| crystal | space group | system | method | remark | calculated electronic band gap [eV] | lab value |
|---|---|---|---|---|---|---|
| Ag1 F3 Mg1 | Pnma, orthorhombic | - | DD-r2SCANH with spin-orbit coupling | - | 6.78 | - |
| Cd1 Cu2 S2 Sn1 Te2 | Fmm2, orthorhombic | - | HSE | - | 0.53 | - |
| Na2O2 | P-62m | - | HSE | - | 3.99 | - |
| Ba1 Li1 O3 Y1 | Cmcm, orthorhombic | - | HSE | - | 4.55 | - |
| F4 Li2 Zn1 | P4₁22, tetragonal | - | HSE | - | 7.74 | - |
| O7 Pb2 Ta2 | Cmc2₁, orthorhombic | - | HSE | - | 4.11 | - |
| NbSiO4 | Pnma | - | HSE | - | 2.10 | - |
| Ca2 Mg1 O3 | P3̄m1, trigonal | - | DD-r2SCANH | - | 7.23 | - |
| Ga1 Hg1 Sb1 Te1 | Pmn2₁, orthorhombic | - | HSE | - | 0.25 | - |
| Ge2 O7 Sr3 | I4/mmm, tetragonal | - | HSE | - | 3.38 | - |
| Sb1 Se2 | C2/m, monoclinic | - | an optimally tuned hybrid with spin-orbit coupling | - | 1.10 | - |
| Cd4 Te5 Zn1 | I4̄, tetragonal | - | DD-RSH-CAM with spin-orbit coupling | - | 1.80 | Cd0.8Zn0.2Te (alloy, F-43m): optical gap = 1.57 eV (300 K, transmission cut-on energy, optical transmission) |
| Au3 Bi2 Sn1 | Cmcm, orthorhombic | - | HSE | - | 0.00 | - |
| Ag1 Ir1 S2 | P2₁/m, monoclinic | - | G0W0 with spin-orbit coupling | - | 1.56 | - |
| P1 Pr2 Si1 | Cmcm, orthorhombic | - | HSE | 4f levels left out | 0.00 | - |
| CsGaS₂-mC16 | - | - | HSE | - | 4.29 | - |
| cubic BaTiO₃ | - | - | r2SCAN+rVV10 | - | 2.19 | band gap = 3.41 eV (thermal gap from high-temperature equilibrium conductivity (above 600 C), conductivity minimum vs PO2) |
| K2 O7 Sr1 Ta2 | I4/mmm, tetragonal | - | HSE | - | 3.61 | optical gap = 3.8 eV (roughly, at an unstated temperature, by diffuse reflectance, on a powder) |
| I1 S1 Sm1 | R3̄m, rhombohedral | - | optB86b-vdW | 4f levels left out | 2.37 | - |
| inverse spinel Zn₂SnO₄ | Imma, orthorhombic | - | DD-RSH-CAM with spin-orbit coupling | - | 4.31 | - |
| SnSb4Te7 | P-3m1 | - | HSE | - | 0.26 | - |
| La1 Se2 | P2₁/c, monoclinic | - | HSE | - | 0.68 | La1 Se2 (P21/c): band gap = 1.06 eV (film, optical transmission) |
| Ca1 O10 P2 V2 | Fdd2, orthorhombic | - | HSE | - | 3.40 | - |
| Sr7MgZr8(BO3)16 | R-3 | no spin | r2SCAN0 | - | 7.62 | - |